Simulation summary

In4Bi (P-3m1), uniaxially strained by +0.8% along [1-100]; r2SCAN meta-GGA; DOS near EF (about ±0.2 eV) 0.418 states/eV per atom; energy relative to the unstrained structure 0.115 meV per atom; uniaxial normal stress (compression negative) 0.171 GPa
Ca4TeSeF4 (Cmmm), biaxially strained by +3% in the (001) plane; optPBE-vdW (remark: without LO-TO splitting); ω_max(Γ) 370 cm^-1
MgAu2Sn (Fm-3m); DFT (PBEsol) (remark: without LO-TO splitting); ω_max(Γ) 189 cm^-1
CrGaS3 (Cmc21); optPBE-vdW; volume 20.0 A^3/atom
L10 AuCu, uniaxially strained by -1.6% along [001]; DFT (PBEsol) (remark: doubtful: the k-mesh, or the interpolation on it, may be too coarse); energy relative to the unstrained structure 1.385 meV per atom; uniaxial normal stress (compression negative) -1.160 GPa
Ba6SSe3Te2 (C2/m); DFT (PBEsol) (remark: without LO-TO splitting); ω_max(Γ) 162 cm^-1
AgMnO2 (C2/m), biaxially strained by +2% in the (100) plane; r2SCAN meta-GGA (remark: not the ground state); net magnetic moment μ 1.00 μB per atom
Ca4As2HBr (R-3m), keeping the Sr4As2HBr lattice; r2SCAN meta-GGA (remark: without LO-TO splitting); ω_max(Γ) 545 cm^-1
GaAl2BN4 (Pm); HSE06 hybrid DFT; volume 9.4 A^3/atom
ordered CaCuSi0.5Ge0.5 (P-6m2); DFT (PBEsol); ΔHf -0.42 eV atom⁻¹
LaNiCuGa (R3m), uniaxially strained by -3% along [1-100]; DFT (PBEsol); volume 18.1 A^3/atom
CdGa2O4 (P-42m); DFT (PBEsol); Hill shear modulus 29.72 GPa; modulus of elasticity (Hill average) 80.81 GPa; elastic tensor component C11 112.8 GPa; elastic tensor component C12 97.99 GPa; elastic tensor component C13 72.36 GPa
Sr2AsCl (R-3m), +3% biaxial strain in (0001), no Poisson relaxation; DFT-LDA (remark: doubtful); relative permittivity εr (electronic contribution, averaged over directions) 6.186; n∞ (orientational average) 2.487
BaRu2SiP (I4mm); DFT (PBEsol); DOS near EF (about ±0.2 eV) 0.401 states/eV per atom; Hill shear modulus 58.45 GPa; modulus of elasticity (Hill average) 141.7 GPa; elastic tensor component C11 204.5 GPa; elastic tensor component C12 89.17 GPa; elastic tensor component C13 47.27 GPa
ordered CuAlS0.5Te1.5 (C2); DFT-LDA (remark: doubtful: it includes the strain energy of another functional's geometry); ΔHf -0.42 eV atom⁻¹
ordered Cd0.25Hg0.5Zn0.25Te (Pmm2); r2SCAN meta-GGA; volume 33.6 A^3/atom
B7NP6 (I-4m2), uniaxially strained by -1.2% along [001]; DFT (PBEsol); energy relative to the unstrained structure 1.647 meV per atom; uniaxial normal stress (compression negative) -3.977 GPa
ordered Ge0.25Si0.75 (Pmmn), +3% biaxial strain in (001), no Poisson relaxation; HSE06 hybrid DFT; calculated band gap Eg 0.90 eV
ZrSiTe (P4/nmm); SCAN+rVV10; volume 22.4 A^3/atom; vs experimental value: volume = 21.58 Å³/atom (diffraction)
MgTiF6 (R-3); PET-MAD-S 1.6 (machine-learned potential); softest optical mode frequency at q = 0 (negative if unstable) -28.62 cm^-1
La2NiAg (R3m); PET-OMat-S (machine-learned potential); Hill shear modulus 10.57 GPa; modulus of elasticity (Hill average) 29.35 GPa; elastic tensor component C11 50.74 GPa; elastic tensor component C12 40.01 GPa; elastic tensor component C13 38.24 GPa; elastic tensor component C33 63.48 GPa
Mg6SeS5 (P-62m); r2SCAN meta-GGA; volume 18.2 A^3/atom
Mn (R-3m), +2% biaxial strain in (0001), no Poisson relaxation; r2SCAN meta-GGA; average nearest-neighbor distance ⟨dNN⟩ 2.458 angstrom; shortest bond length from Mn to its first coordination sphere 2.458 angstrom; distance from Mn to its farthest first-shell neighbor 2.506 angstrom
Cd2Hg2ZnS5 (R3m), +0.75% biaxial strain in the (0001) plane; DFT (PBEsol) (remark: without LO-TO splitting); ω_max(Γ) 317 cm^-1